Calculated properties

Q: What does vdW-DF2 give for MgHgSn2As3P (P1)?
A: The lowest optical phonon at the zone centre (negative if imaginary) is 34.30 cm⁻¹.

Task: estimate the r2SCAN result for MgMnC2O6 (R-3) (-1.5% biaxial strain in the (10-10) plane) (remark: without LO-TO splitting).
Answer: highest zone-center phonon frequency 1454 cm-1

Task: estimate the SevenNet-l3i5 (machine-learned potential) result for Ta3Nb5Mo4 (I4/mmm).
Answer: bulk modulus 203 GPa

Q: What does PBEsol+DMFT give for Pd2CuIn (I4/mmm)?
A: The largest lasting moment of a d shell in the paramagnet is 0.000 μB, the largest instantaneous moment of a d shell is 0.656 μB and the mass enhancement of the quasiparticles is 1.012.

Task: estimate the HSE06 result for calcium iridium cobalt silicide (CaIrCoSi2) (I-4m2, tetragonal).
Answer: elastic constant C33 209.6 GPa, elastic constant C44 90.29 GPa, Poisson's ratio (Hill average) 0.213, longitudinal speed of sound in a polycrystal 6.001 km/s, transverse speed of sound in a polycrystal 3.624 km/s and elastic Debye temperature 476.1 K

Task: estimate the HSE06 result for Be2PbZnTe4 (P3m1).
Answer: calculated band gap 0.82 eV

Q: What does PET-OMAD-S+D3(BJ) (machine-learned potential) give for corundum-type In2O3 (R-3c, rhombohedral) (-1.5% (11-20) biaxial strain)?
A: The volume is 12.4 Å³/atom.
Measurements on unstrained In2O3 (R-3c) find a volume of 12.61 Å³/atom (diffraction).

Task: estimate the r2SCAN result for CaMg2N2O8 (P-3, trigonal).
Answer: formation energy -1.38 eV/atom

Task: estimate the HSE06 result for In2B5P3As4 (R3m, rhombohedral).
Answer: density of states within about 0.4 eV of the Fermi level 0.089 states/eV per atom

Task: estimate the HSE06 result for K5H4F (R-3m) (+3.6% shear strain between [0001] and [11-20]).
Answer: lowest optical phonon at the zone centre (negative if imaginary) 47.72 cm⁻¹

Task: estimate the PBEsol result for Ta4GeSi (I422, tetragonal).
Answer: resistivity times mean free path, ρλ (in the basal plane) 18.85 10⁻¹⁶ Ω m², resistivity times mean free path, ρλ (along c) 14.38 10⁻¹⁶ Ω m², Poisson's ratio (Hill average) 0.292, longitudinal speed of sound in a polycrystal 5.079 km/s, transverse speed of sound in a polycrystal 2.752 km/s and elastic Debye temperature 361.7 K

Task: estimate the PET-OMAD-S (machine-learned potential) result for TaNbPd3 (Cmcm).
Answer: shear modulus (Hill average) 80.46 GPa, Young's modulus (Hill average) 210.8 GPa, Poisson's ratio (Hill average) 0.310, longitudinal speed of sound in a polycrystal 4.798 km/s, transverse speed of sound in a polycrystal 2.519 km/s and elastic Debye temperature 336.1 K